DFT results

With r2SCAN, we obtain for C2 Ta1 Ti1 (space group P4/mmm) (+2% uniaxial strain along [100]) an atomic volume of 10.8 Å3/atom.
With LDA, we obtain for PbBr2 (space group R-3m) (started as R-3m (form 1)) an atomic volume of 32.4 Å3/atom. In experiments on PbBr2 (Pnma), the volume is 30.32 Å³/atom (diffraction).
With LDA, we obtain for Cu1 Hg1 O2 (space group P3m1) an atomic volume of 13.2 Å3/atom.
Calculations on Hf1 O8 Ti2 Zr1 (space group C222) (+1% uniaxial strain along [010]) with PET-OMat-S (machine-learned potential) yield an atomic volume of 13.1 Å3/atom.